* SnO, 2D sheet, +1.6% biaxial strain in its plane: MACE-MPA-0 (machine-learned potential) total energy per atom referenced to zero strain 1.711 meV/atom, mean normal membrane stress (tension positive) 0.466 N/m
* ordered AlSe₀.₅S₀.₅ [P-6m2]: PBEsol+D3(BJ) hole eff. mass (directional harmonic avg.) 0.432 m_0
* ordered W₀.₅Mo₀.₅S₂, 2D sheet: PET-OMat-S+D3(BJ) (machine-learned potential) lowest optical-branch frequency at the BZ center (negative for an imaginary mode) 146.5 cm^-1
* MnO2 [P42nm]: DFT-PBE formation enthalpy -1.70 eV/atom [experimental value: MnO2 (phase not stated): formation enthalpy -123 kcal/mol, or -1.78 eV/atom (298 K)]
* β-GaS [P6₃/mmc]: PET-MAD-S 1.6 (machine-learned potential) (remark: doubtful: it includes the strain energy of another functional's geometry) relative energy E_rel (reference: R-3m structure) -3.16 meV/atom
* Hf2TiSe4Te2 [P3m1], +2.4% biaxial strain in the (0001) plane: r2SCAN+D3(BJ) out-of-plane strain ε⊥ for the (0001) orientation -1.198 %
* SiC [P3m1]: MACE-MPA-0 (machine-learned potential) volume 10.6 Å3/atom [experimental value: SiC (51-layer polytype, R3m): volume 10.34 Å³/atom (diffraction)]
* Cs₆CdZnBr₁₀ [I-42m]: PBE+D3 (remark: doubtful) hole eff. mass (directional harmonic avg.) 2.725 m_0
* La₅YO₉ [Cm]: DFT-r2SCAN (remark: doubtful) hole eff. mass (directional harmonic avg.) 2.341 m_0
* Zr₅CN₄ [C2/m], -0.8% biaxial strain in the (100) plane: DFT-r2SCAN average DOS within approximately ±0.2 eV of the Fermi level 0.290 states/eV per atom, total energy per atom referenced to zero strain 2.687 meV/atom, average in-plane stress (σxx + σyy)/2 (tensile > 0) -4.196 GPa
* ordered W₀.₅Mo₀.₅O₃ [Imma], +1.8% shear strain between [010] and [001]: PET-OMAD-S (machine-learned potential) total energy per atom referenced to zero strain 0.724 meV/atom, shear component of the stress tensor 0.909 GPa
* LaPt₂B [P6₂22]: PET-OMAD-S (machine-learned potential) volume 17.3 Å3/atom [experimental value: volume 17.38 Å³/atom (diffraction)]